At the PBEsol level, W2V (I4/mmm) shows a calculated band gap Eg of 0.00 eV. According to SG4, Sn2InPtBa (Imm2) has a calculated band gap Eg of 0.00 eV. At the EV93 level, Na2LiH2At (I4/mmm) shows a calculated band gap Eg of 3.62 eV. According to DD-RSH-CAM+SOC, VAg2PO6 (C2/m) (under 2 GPa) has a calculated band gap Eg of 4.59 eV. At the LDA level, Y6InBiCO (F-43m) shows a calculated band gap Eg of 0.00 eV. At the HISS level, AlCu2Rh (P4mm) shows a calculated band gap Eg of 0.00 eV. At the HSE06 level, wurtzite InSb (P63mc) (+1.5% uniaxial deformation along [0001], cell otherwise fixed) shows a calculated band gap Eg of 0.22 eV. Experimentally, unstrained InSb (cubic, F-43m) has a band gap of 0.18 eV (300 K). At the HISS level, SrCaLa4C2Sn2 (I4/mmm) shows a calculated band gap Eg of 0.00 eV. According to LDA, BeS (P4/nmm) has a calculated band gap Eg of 4.71 eV. Experiment gives BeS (F-43m) a band gap of 5.5 eV. At the HSE06 level, Mn2SiMoC4 (P3m1) shows a calculated band gap Eg of 0.00 eV. According to r2SCAN+SOC, InCu2N (R-3m) has a calculated band gap Eg of 0.00 eV. According to HSE06, Sc2AlF9 (P-3m1) (-2.4% biaxial strain in the (0001) plane) has a calculated band gap Eg of 8.98 eV. According to HSEsol, PbCoRuO6 (P312) (under 8 GPa) (remark: doubtful) has a calculated band gap Eg of 1.09 eV. At the HSE06 level, Pd2NiTi3Ge3 (Amm2) (+4.5% uniaxial deformation along [100], cell otherwise fixed) shows a calculated band gap Eg of 0.00 eV. According to PBEsol, ordered PbS0.5Se0.5 (I41/amd) (under 3 GPa) has a calculated band gap Eg of 0.00 eV. Experimentally, PbS0.5Se0.5 (alloy, Fm-3m) at ambient pressure has a band gap of 0.33 eV (300 K). According to LDA, Hf2SnZrSe8 (P3m1) has a calculated band gap Eg of 0.30 eV. At the GW (G₀W₀@r2SCAN) level, AgP2 (P21/c) shows a calculated band gap Eg of 1.05 eV. According to optPBE-vdW, GeSb4Se7 (P-3m1) has a calculated band gap Eg of 0.17 eV. At the LDA level, ZnCoFe2 (P4mm) shows a calculated band gap Eg of 0.00 eV. At the HSE06 level, PbK2Se2O8 (R-3m) shows a calculated band gap Eg of 5.30 eV. At the HSE06 level, AlCoMn2 (F-43m) (+1% uniaxial deformation along [001]) shows a calculated band gap Eg of 0.00 eV. According to LDA, Hg3SnSe2Te2 (Fmm2) has a calculated band gap Eg of 0.00 eV. At the TPSSh level, SnPb3Te4 (R-3m) shows a calculated band gap Eg of 0.97 eV. According to r2SCAN+rVV10, Pb3Ge7 (R3m) has a calculated band gap Eg of 0.00 eV.